Calculated properties

monoclinic MgZn4CdTe6 (C2); DFT-PBEsol; ΔHf: -0.46 eV/atom
MnFeNi2 (Imm2); MACE-MPA-0 (machine-learned potential); ΔHf: -0.03 eV/atom
hexagonal NbMn2 (P6_3/mmc), in the ferromagnetic phase; DFT-PBE; ΔHf: -0.19 eV/atom [experiment: NbMn2 (P63/mmc): formation enthalpy -45.2 kJ/mol (at 298 K, by drop calorimetry)]
trigonal Ge2Pb9C (P3m1); DFT-PBEsol; ΔHf: 0.62 eV/atom
hexagonal WReS2Te2 (P-6m2); DFT-PBE (remark: doubtful: it includes the strain energy of another functional's geometry); ΔHf: -0.08 eV/atom
MoSi (P213); DFT-PBEsol; ΔHf: -0.43 eV/atom
Al4NP2As (R3m); DFT-PBE; ΔHf: -0.51 eV/atom
cubic Rb2SnF6 (Fm-3m); DFT-PBEsol; ΔHf: -2.74 eV/atom
monoclinic PbSnSTe (C2/m); DFT (LDA); ΔHf: -0.41 eV/atom
rhombohedral ordered Bi2S1.5Te1.5 (R3m); PBE+D3(BJ); ΔHf: -0.36 eV/atom
orthorhombic Y3AlN4 (Cmmm), Immm-ordered, unlike-pair fraction 42%; PW91 (remark: doubtful: it includes the strain energy of another functional's geometry); ΔHf: -1.43 eV/atom
Ba2TiSnO6 (P4/mmm); DFT-PBEsol (remark: doubtful: it includes the strain energy of another functional's geometry); ΔHf: -2.75 eV/atom